HSE06 predicts that PNO [P-4, #81] (remark: doubtful: it includes the strain energy of another functional's geometry) has a formation energy per atom of -1.20 eV atom⁻¹. As measured, PNO (alloy, I-42d) has a formation enthalpy of -371.7 kJ/mol (298 K, high-temperature solution calorimetry in sodium molybdate melt).
PBEsol predicts that IrNaSSe [R3m, #160] has a formation energy per atom of -0.64 eV atom⁻¹.
PET-OMAD-S (machine-learned potential) predicts that Sb4AlP4As [I-4m2] has a formation energy per atom of 0.26 eV atom⁻¹.
rSCAN predicts that AuBa<sub>2</sub>As [Fm-3m, #225] (remark: doubtful: it includes the strain energy of another functional's geometry) has a formation energy per atom of -1.09 eV atom⁻¹.
r2SCAN-L gives PtAgCu6 [P4/mmm] a formation energy per atom of -0.04 eV atom⁻¹.
PBEsol gives Al<sub>3</sub>Zn<sub>2</sub>Y [P6/mmm, #191] a formation energy per atom of -0.26 eV atom⁻¹.
PBEsol predicts that SrPdRhGe2 [I-4m2] has a formation energy per atom of -0.74 eV atom⁻¹.
optB88-vdW gives InPt<sub>2</sub>Sc [P4/mmm, #123] a formation energy per atom of -0.90 eV atom⁻¹.
PBEsol gives In<sub>7</sub>P<sub>2</sub>As<sub>4</sub>Sb [R3m, #160] a formation energy per atom of -0.16 eV atom⁻¹.
r²SCAN predicts that Pt<sub>3</sub>W<sub>2</sub>Nb [P4/mmm, #123] has a formation energy per atom of -0.35 eV atom⁻¹.
PBEsol gives Cu<sub>2</sub>PtHf [P4/mmm, #123] a formation energy per atom of -0.32 eV atom⁻¹.
MS-PBEl gives Zr<sub>3</sub>MgO [Pm-3m, #221] a formation energy per atom of -1.00 eV atom⁻¹.
HSE06 predicts that Au<sub>4</sub>MnTi [C2/m, #12] has a formation energy per atom of -0.39 eV atom⁻¹.
r²SCAN gives RuNiCuAl2 [I4mm] a formation energy per atom of -0.52 eV atom⁻¹.
SCAN gives Li<sub>3</sub>TaO<sub>4</sub> (lithium orthotantalate) [C2/m, #12] (remark: doubtful: it includes the strain energy of another functional's geometry) a formation energy per atom of -2.69 eV atom⁻¹.
rSCAN gives RhVGe [F-43m, #216] a formation energy per atom of -0.48 eV atom⁻¹.
HSE06 predicts that CaAg<sub>2</sub>GeCl<sub>6</sub> [R3, #146] (remark: doubtful: it includes the strain energy of another functional's geometry) has a formation energy per atom of -1.23 eV atom⁻¹.
LAK predicts that CuNa<sub>2</sub>KO<sub>2</sub> [I4/mmm, #139] (remark: doubtful: it includes the strain energy of another functional's geometry) has a formation energy per atom of -1.33 eV atom⁻¹.
optB88-vdW predicts that Li<sub>2</sub>GeSSe<sub>2</sub> [Cmc2<sub>1</sub>, #36] has a formation energy per atom of -0.89 eV atom⁻¹.
SevenNet-l3i5 (machine-learned potential) predicts that infinite-layer CuSrO<sub>2</sub> [P4/mmm, #123] has a formation energy per atom of -1.72 eV atom⁻¹.
SevenNet-0 (machine-learned potential) predicts that ZnRb<sub>2</sub>O<sub>2</sub> [Ibam, #72] has a formation energy per atom of -1.28 eV atom⁻¹.
LDA gives GaIn<sub>2</sub>AlPSb<sub>3</sub> [Pm, #6] a formation energy per atom of -0.11 eV atom⁻¹.
r²SCAN predicts that ZnGe [C2/m, #12] (remark: doubtful: it relaxed to a cell whose proportions differ from the given one's by over 8%) has a formation energy per atom of 0.18 eV atom⁻¹.
MACE-MPA-0 (machine-learned potential) gives layered antiperovskite Li<sub>7</sub>O<sub>2</sub>Br<sub>3</sub> [I4/mmm, #139] a formation energy per atom of -1.78 eV atom⁻¹.